Computed values

Sn4S3Te (Cmmm), at 6 GPa by SG4 => atomic volume 23 Å^3/atom
MoCr3 (Cmcm) by MACE-MPA-0 (machine-learned potential) => atomic volume 13 Å^3/atom
LaScPtFeZn4 (Amm2) by HSE06 (remark: doubtful) => atomic volume 19 Å^3/atom
Y2RePt3Si4 (yttrium rhenium platinum silicide) (P-4m2), biaxial ε_∥ = +1.5%, (001) plane by PBEsol => atomic volume 17 Å^3/atom
intermetallic AgCu2LaBi2 (P-3m1) by vdW-DF-C09 => atomic volume 22 Å^3/atom
intermetallic Co3Al2 (R-3m), -0.8% axial strain in the [0001] direction by MACE-MPA-0 (machine-learned potential) => atomic volume 13 Å^3/atom
intermetallic HfMn2Hg3 (P4/mmm) by MACE-MPA-0 (machine-learned potential) => atomic volume 19 Å^3/atom
intermetallic FePt2Zn (P4/mmm), biaxial ε_∥ = +2.4%, (001) plane by MACE-MPA-0 (machine-learned potential) => atomic volume 15 Å^3/atom
intermetallic NbW4Cr5 (P4/mmm) by r²SCAN+rVV10 => atomic volume 14 Å^3/atom
CuV2O6 (copper vanadium oxide) (P-1), +2% axial strain in the [001] direction by MACE-MPA-0+D3(BJ) (machine-learned potential) => atomic volume 13 Å^3/atom
YSc2Al2N5 (yttrium scandium aluminum nitride) (R3m) by LAK => atomic volume 11 Å^3/atom
CuAlSe2 (copper aluminum selenide) (Pmn21) by r2SCAN => atomic volume 22 Å^3/atom; vs measured: CuAlSe2 (I-42d): volume = 21.54 Å³/atom (diffraction)
Hf3SSeTe4 (P3m1), 2 GPa by r²SCAN+D3(BJ) => atomic volume 27 Å^3/atom
Sr2LaWO6 (strontium lanthanum tungsten oxide) (C2/m), biaxial ε_∥ = -1%, (001) plane by r2SCAN => atomic volume 15 Å^3/atom
C8H6S2 (P21/c), -0.75% axial strain in the [001] direction by PET-OMat-S+D3(BJ) (machine-learned potential) => atomic volume 12 Å^3/atom; vs measured: unstrained C8H6S2 (P21/c): volume = 11.96 Å³/atom (173 K, diffraction)
C4H12F4O2S2Sn2 (P-1), 3 GPa by rVV10 => atomic volume 10 Å^3/atom; vs measured: C4H12F4O2S2Sn2 (P-1) at ambient pressure: volume = 11.90 Å³/atom (100 K, diffraction)
C9H6FNO3S (P-1) by HSE06+D3 => atomic volume 11 Å^3/atom; vs measured: volume = 11.53 Å³/atom (298 K, diffraction)
half-Heusler ZrPdPb by LDA (remark: doubtful: the cell isn't fully relaxed) => atomic volume 21 Å^3/atom
Cs3MoO3H3 (R3), +2% axial strain in the [1-100] direction by HSE06 => atomic volume 21 Å^3/atom
intermetallic Hf4Ru5Zn (P4/mmm), 15 GPa by HSE06 => atomic volume 15 Å^3/atom
CaLaGdCu6 (P63/mmc) by PBEsol => atomic volume 19 Å^3/atom
intermetallic UCoGa5 (P4/mmm), biaxial ε_∥ = +1.5%, (001) plane by TM => atomic volume 17 Å^3/atom; vs measured: unstrained UCoGa5 (P4/mmm): volume = 17.24 Å³/atom (diffraction)
intermetallic CoIn (C2/m) by PET-OMat-S (machine-learned potential) => atomic volume 17 Å^3/atom
intermetallic Nb6MoPd (I4/mmm), biaxial ε_∥ = -1%, (110) plane by PBEsol => atomic volume 17 Å^3/atom